NbZnAl2 (I-4m2) / DFT-r2SCAN / plasma frequency 4.27 eV / rms Fermi velocity 5.56 ×10⁵ m/s / resistivity times mean free path 15.6 ×10⁻¹⁶ Ω m² / lowest plasma frequency 4.20 eV / highest plasma frequency 4.40 eV / resistivity times mean free path along best axis 14.3 ×10⁻¹⁶ Ω m²
C7H7IO2 (P21) / r2SCAN+rVV10 / volume 11 Å³/atom; vs observed: volume 11.29 Å³/atom (100 K, diffraction)
BaSrPdCu (R3m) / r2SCAN+rVV10 / field gradient Vzz (Cu) 6.21 ×10²¹ V/m² / field gradient's asymmetry (Cu) 0.00 / quadrupole coupling size (Cu) 33.0 MHz / highest NQR line (Cu) 16.5 MHz
Ba2Cu2Te2S (C2/m) / r2SCAN+rVV10 / mean electron mass 0.53 m_e